Task: estimate the DFT-PBEsol result for Bi2Se (space group P-3m1) (+2.4% biaxial strain in the (10-10) plane, other dimensions held).
Answer: calculated band gap 0.00 eV

Q: What does vdW-DF-cx give for YInO<sub>3</sub> (space group R32, no. 155)?
A: The calculated band gap is 2.43 eV.
Experiment gives YInO3 (P63cm) a band gap of 3.8 eV (powder, diffuse reflectance edge).

Q: What does HSE06@PBE give for β-GaS (space group P6<sub>3</sub>/mmc, no. 194) (initial symmetry P63/mmc)?
A: The calculated band gap is 2.26 eV.
Experiment gives it a band gap of 2.55 eV (derivative of transmittance and reflectance spectra).

Q: What does WC give for Ag<sub>4</sub>InBi (space group P-6m2, no. 187) (under an applied pressure of 8 GPa)?
A: The calculated band gap is 0.00 eV.